DFT results

[PET-OMat-S (machine-learned potential)] MoCrN2 in Pmm2 (remark: without LO-TO splitting): highest zone-center phonon frequency = 612 cm⁻¹
[GGA-PBEsol] Bi2AlIn in P3m1: density = 6.662 g/cm³, mean distance to the nearest neighbour = 2.794 Å, lattice constant a = 4.608 Å, lattice constant c = 7.588 Å, mean distance from the Al site to its 4 nearest neighbours = 2.783 Å
[GGA-PBE] NbSi3CGe3 in R3m: formation energy = 0.33 eV per atom
[rev-vdW-DF2] AlNaSi in P4/nmm: volume = 20.6 Å³ per atom [measured: volume 21.03 Å³/atom (diffraction)]
[vdW-DF-cx] 1T-PtSe2 in P-3m1: formation energy = -0.32 eV per atom
[PBE+U] VMoSr2O6 in Fmm2: largest spin moment on one atom = 1.760 μB
[GGA-PBEsol] HfTiO4 in Cmmm, +0.8% biaxial strain in the (001) plane: hole mass (harmonic mean over directions) = 2.131 m_e, energy relative to the unstrained cell = 1.540 meV/atom, mean in-plane stress, positive in tension = 2.964 GPa
[rigid-ion Morse (force field)] Zr3GeO8 in Pmmm, +1% uniaxial strain along [010]: volume = 12.1 Å³ per atom [measured: unstrained Zr3GeO8 (I-42m): volume 10.91 Å³/atom (diffraction)]
[GGA-PBE] tetragonal perovskite NbKO3, +1.5% biaxial strain in the (001) plane: volume = 13.7 Å³ per atom [measured: unstrained NbKO3 (P4mm): volume 12.98 Å³/atom (diffraction)]
[GGA-PBE] WC in P6_3/mmc, at 10 GPa: volume = 10.3 Å³ per atom [measured: WC (P-6m2) at ambient pressure: volume 10.32 Å³/atom (diffraction)]
[GGA-PBEsol] InAgK2Br6 in Fm-3m (remark: doubtful): longitudinal speed of sound in a polycrystal = 3.192 km/s, transverse speed of sound in a polycrystal = 1.527 km/s, elastic Debye temperature = 160.7 K
[PET-OMAD-S (machine-learned potential)] B4N3Sb in Pmm2: volume = 8.4 Å³ per atom
[GGA-PBEsol] Zn2MgO3 in Imm2, -2.4% uniaxial strain along [001]: lowest optical phonon at the zone centre (negative if imaginary) = 120.8 cm⁻¹, mean electronic relative permittivity = 4.159, long-wavelength refractive index (mean over directions) = 2.039
[r²SCAN+D3(BJ)-ATM] wurtzite ZnO in P63mc, +0.8% uniaxial strain along [1-100] (remark: without LO-TO splitting): highest zone-center phonon frequency = 548 cm⁻¹ [measured: ZnO (P63mc): highest zone-centre phonon 552 cm⁻¹ (the silent B1 mode, at 10 K, by inelastic neutron scattering, on a single crystal)]
[r²SCAN] antiferrodistortive TiSrO3: theoretical band gap = 2.31 eV [measured: band gap 3.22 eV (perovskite, single crystal, 8 K, photoluminescence)]
[GGA-PBE] Pt7Li in Fm-3m: volume = 15.1 Å³ per atom [measured: volume 14.41 Å³/atom (diffraction)]
[GGA-PBEsol] ZnMnCdS3 in Imm2, +1.5% biaxial strain in the (001) plane, other dimensions held: mean electron effective mass = 0.28 electron masses
[r²SCAN] ScGa3O6 in R3: elastic constant C13 = 130.7 GPa, elastic constant C33 = 326.2 GPa, elastic constant C44 = 83.90 GPa, Poisson's ratio (Hill average) = 0.313, longitudinal speed of sound in a polycrystal = 7.689 km/s, transverse speed of sound in a polycrystal = 4.008 km/s
[GGA-PBEsol] Mn2ZnS3 in Immm, +3% uniaxial strain along [001] (remark: not the ground state): net magnetic moment = 1.45 μB per atom
[GW (G0W0@PBE)] hexagonal AlYO3: theoretical smallest direct gap = 5.734 eV
[GGA-PBE] calcite-type ScBO3 in R-3c: mean electron effective mass = 1.56 electron masses
[SevenNet-l3i5 (machine-learned potential)] Al3Cu2Co in Fmm2: volume = 13.4 Å³ per atom
[RPBE] SnRb2Cl6 in Fm-3m, at 1 GPa: mean electron effective mass = 0.47 electron masses
[rVV10] GaSc5N6 in P2/m: theoretical band gap = 0.31 eV